{"formula": "Fe", "case": "(0001) film, about 8 Å thick", "xc": "r2SCAN", "remark": "doubtful", "work function [eV]": 5.2}
{"formula": "Zr2NbRh(110) surface", "sg": "#123", "case": "7.0 Å thick layer", "xc": "r2SCAN", "work function [eV]": 4.2}
{"formula": "full-Heusler ScPd2Sn", "case": "titanium atom occupying a scandium lattice site, substituted fraction x = 1/8", "xc": "r2SCAN+SOC", "density of states within about 0.4 eV of the Fermi level [states/eV per atom]": 0.454}
{"formula": "ordered Hf0.375Ti0.625Si", "sg": "#6", "case": "germanium atom occupying a silicon lattice site (site 4 of 8), substituted fraction x = 1/16", "xc": "r2SCAN", "substitution energy [eV]": 0.4}
{"formula": "RuCo2NiAl4", "sg": "#123", "xc": "OFR2", "density of states within about 0.4 eV of the Fermi level [states/eV per atom]": 0.454}
{"formula": "Sc2S", "sg": "#186", "case": "neutral vacant scandium site (site 1 of 2), 24-atom simulation cell, Sc-rich chemical potentials", "xc": "vdW-DF3-opt1", "remark": "doubtful: it includes the strain energy of another functional's geometry", "formation energy [eV]": 2.1}
{"formula": "CaAuAl", "sg": "#62", "xc": "r2SCAN", "lattice constant a [Å]": 7.297, "lattice constant b [Å]": 4.506, "lattice constant c [Å]": 7.753, "observed": "a = 7.282, b = 4.503, c = 7.789 Å (X-ray diffraction, on the paper's own axes)"}
{"formula": "TiV2Mo", "sg": "#216", "xc": "LDA", "density of states within about 0.2 eV of the Fermi level [states/eV per atom]": 1.812, "mean Fermi velocity [10⁵ m/s]": 3.552}
{"formula": "hexagonal BaTiO3", "sg": "#194", "xc": "optB88-vdW", "theoretical widest gap near the Fermi level [eV]": 1.841, "theoretical gap between filled and empty levels [eV]": 1.841, "observed": "BaTiO3 (tetragonal, P4mm): band gap = 3.3 eV"}
{"formula": "YPt3Ga3", "sg": "#148", "xc": "r2SCAN", "density of states within about 0.4 eV of the Fermi level [states/eV per atom]": 0.239}
{"formula": "MoAs2", "sg": "C2/m", "case": "Se substituting for Mo, 1 in 12", "xc": "MACE-MPA-0 (machine-learned potential)", "substitution energy [eV]": 2.9}
{"formula": "CaMg3Ge8O20", "sg": "#6", "xc": "r2SCAN", "theoretical band gap [eV]": 3.6}